Simulation summary

Crystal  Space group  Case  Theory  Remark  Volume per atom [Å³/atom]  experiment
MgHg3Ge2Se8  C2  -  GGA-PBE  -  27.9  -
TaNbCo4  P-3m1  -2% biaxial strain in the (0001) plane  MACE-MPA-0 (machine-learned potential)  -  12.6  -
In3AlNSb3  Pmm2  -  PET-OMat-S (machine-learned potential)  -  28.7  -
LiYAgP2  Pmmm  -1% axial strain in the [010] direction  PET-MAD-S 1.6 (machine-learned potential)  doubtful: it relaxed to a cell whose proportions differ from the given one's by over 8%  17.5  -
SrInP  P-6m2  -  GGA-PBE  -  27.5  -
6H-zinc sulfide  P63mc  -  PBEsol+D3  -  19.1  ZnS (16-layer polytype, P63mc): volume 19.78 Å³/atom (diffraction)
HfTiN  Cmmm  (001) in-plane biaxial strain of +1.5%  GGA-PBEsol  -  13.8  -
Tl2PbZnBr6  P4/mmm  at 1.5 GPa  GGA-PBE  -  34.3  -
CoNi3B2  Fmm2  -  GGA-PBEsol  -  8.4  -
GeSi2O6  C222  -1% axial strain in the [100] direction  GGA-PBEsol  -  14.6  -
Sr2TiSnO6  I4/m  +0.75% axial strain in the [001] direction  DFT-LDA  -  12.3  -
body-centered cubic aluminum  -  under 2 GPa  BLYP  -  17.9  Al (Fm-3m) at ambient pressure: volume 16.60 Å³/atom (diffraction)
barium monosilicide  Cmcm  -  r²SCAN  -  31.9  volume 30.97 Å³/atom (diffraction)
NbSi3C2Ge2  Amm2  under 5 GPa  GGA-PBEsol  -  15.0  -
LaHfNO2  I212121  -  GGA-PBEsol  -  13.7  -
perovskite MgCNi3  -  under 12 GPa  GGA-PBE  -  10.5  -